Pb4SeSTe2 [P4/mmm]
functional: r²SCAN
cell length a: 6.330 Å
lattice parameter c: 6.334 Å
volumetric mass density: 7.820 g cm⁻³
average nearest-neighbour interatomic distance: 3.165 Å

cubic BaZrO3 [Pm-3m]
functional: PET-OMat-S (machine-learned potential)
Voigt–Reuss–Hill shear modulus: 91.49 GPa
Young's modulus E in the Hill approximation: 227.6 GPa
elastic tensor component C11: 284.5 GPa
elastic tensor component C12: 79.57 GPa
elastic tensor component C44: 84.83 GPa
Poisson's ratio (Hill): 0.243
experiment: shear modulus 103 GPa (cubic perovskite), Young's modulus 240.5 GPa (polycrystal, 96% dense, 298 K), Poisson's ratio 0.31

Br2 Pb1, 2D sheet
functional: optB88-vdW
remark: doubtful
direction-averaged hole mass m_h (harmonic mean): 2.865 m0

S8 Ta1 W3 [Pmm2], at 8 gigapascals
functional: PBE
density of states within about 0.4 eV of the Fermi energy: 0.211 states/eV per atom